| Crystal | Space group | Case | observed | Functional | Result |
|---|---|---|---|---|---|
| tetragonal Rb2Ca2SbBi | P4mm | +1.5% uniaxial strain along [100] | - | DFT (r2SCAN) | total energy per atom referenced to zero strain 0.963 meV atom⁻¹; uniaxial normal stress (compression negative) 0.489 GPa |
| tetragonal AlGa2P2Sb | I-4m2 | at 1.5 GPa | - | DFT (r2SCAN) | volume per atom 22.5 Å3/atom |
| InAl3As4 | P-43m | +1.6% uniaxial strain along [001], other dimensions held | - | DFT (r2SCAN) | total energy per atom referenced to zero strain 2.041 meV atom⁻¹; uniaxial normal stress (compression negative) 1.702 GPa |
| orthorhombic Ca3SiO | Imma | - | band gap 0.87 eV (powder, diffuse reflectance) | N12-SX | calculated VBM–CBM gap 0.47 eV |
| TiTaMnNi | F-43m | -0.5% biaxial strain in the (001) plane | - | r2SCAN+SOC | volume per atom 13.6 Å3/atom |
| rock salt magnesium selenide | Fm-3m | -1.5% uniaxial strain along [111] | - | DFT (r2SCAN) | total energy per atom referenced to zero strain 1.690 meV atom⁻¹; uniaxial normal stress (compression negative) -1.759 GPa |
| tetragonal IrLaGe | P4/nmm | - | - | hybrid DFT (HSE06) | lowest optical phonon frequency at Γ (imaginary shown as negative) 105.0 cm-1 |
| Ir2AuZn4 | Cmmm | - | - | DFT (r2SCAN) | electronic density of states near the Fermi level (within about 0.2 eV) 0.250 states/eV per atom |
| Cu3Au-type Pt3V | - | +1.5% uniaxial strain along [001] | - | CHGNet 0.3.0 (machine-learned potential) | lowest optical phonon frequency at Γ (imaginary shown as negative) 51.90 cm-1 |
| tetragonal Mg2BaGe2 | I4/mmm | - | - | DFT (PBEsol) | E_f -0.51 eV/atom |
| tetragonal AuPt5 | P4/mmm | - | - | DFT (r2SCAN) | volume per atom 15.6 Å3/atom |
| rhombohedral Sn2Pd2AuSb | R-3m | - | - | r2SCAN+SOC | volume per atom 21.8 Å3/atom |
| rhombohedral BiSr2SbO6 | R-3 | - | - | DFT (PBEsol) | B_0 125 GPa |
| K2BrI | R-3m | - | - | DFT (r2SCAN) | lowest optical phonon frequency at Γ (imaginary shown as negative) 61.40 cm-1 |
| rhombohedral ThSrCl6 | R-3 | - | - | r2SCAN+D4 | lowest optical phonon frequency at Γ (imaginary shown as negative) 50.35 cm-1; average high-frequency dielectric constant 2.819; static refractive index n(0) averaged over directions 1.679; optical birefringence (extraordinary minus ordinary) 0.005 |
| trigonal Ta6CN2 | P312 | - | - | vdW-DF3-opt2 | volume per atom 13.4 Å3/atom |